Computed values

Mn2BaC2 (space group I4/mmm, tetragonal) by r²SCAN => calculated band gap 0.00 eV
MnMgF4 (space group P2_1/c, monoclinic) by PBEsol+DMFT => largest local d moment surviving at long times in the paramagnet 4.921 μ_B, largest instantaneous d-shell magnetic moment 4.929 μ_B
Pd7MgTe2 (space group Fmmm, orthorhombic), Br-for-Te substitution (BrTe), substituted fraction x = 1/6 by r²SCAN => energy of substitution 1.05 eV
(010)-oriented WSrBa2O6 surface (space group C2/m, monoclinic), t_film = 9.0 Å by PBEsol => electron affinity χ 2.75 eV
(001)-oriented Sn2Co4YGe4 surface (space group I-42m, tetragonal), t_film = 12.5 Å by r²SCAN => mean nearest-neighbor separation 2.385 Å, film thickness (nucleus to nucleus) 11.95 Å, shortest interatomic contact 2.250 Å
RuY3O7 (space group C222_1, orthorhombic), Lu-for-Y substitution (LuY) (6-fold site), substituted fraction x = 1/12 by BEEF-vdW (remark: not the ground state) => M_tot per cell 12 μ_B, largest on-site spin moment 2.010 μ_B
ZnMgSiO4 (space group Pmc2_1, orthorhombic), Ag-for-Mg substitution (AgMg), substituted fraction x = 1/4 by HSE06 (remark: doubtful: it includes the strain energy of another functional's geometry) => energy of substitution 7.12 eV
chalcopyrite GaCuS2 by r2SCANh => calculated largest gap near EF 2.034 eV, calculated energy separation between the highest filled and lowest empty states 2.034 eV [lab value: band gap 2.53 eV (with an exciton binding energy of 29 meV added, extrapolated to 0 K, by photoluminescence, on a single crystal)]
ordered Na0.25Li0.75AuBr2 (space group R-3m, rhombohedral) by vdW-DF2 => me* 0.42 m0
enargite-type Cu3SbS4, Pd-for-Sb substitution (PdSb), substituted fraction x = 1/4 by r²SCAN => lattice constant a 7.512 Å, lattice parameter b 6.489 Å, cell length c 6.231 Å, average distance from the impurity site to the 4 nearest atoms 2.332 Å, ΔV_atom/V_atom -1.894 %
Cr3Si-type RhNb3, Hf-for-Nb substitution (HfNb), substituted fraction x = 1/24 by r²SCAN => average DOS within approximately ±0.4 eV of the Fermi level 0.783 states/eV per atom
(010)-oriented V2Ga2O7 surface (space group C2/m, monoclinic), t_film = 4.3 Å by PBEsol+DMFT => largest local d moment surviving at long times in the paramagnet 0.806 μ_B, largest instantaneous d-shell magnetic moment 1.603 μ_B, quasiparticle mass renormalisation 2.532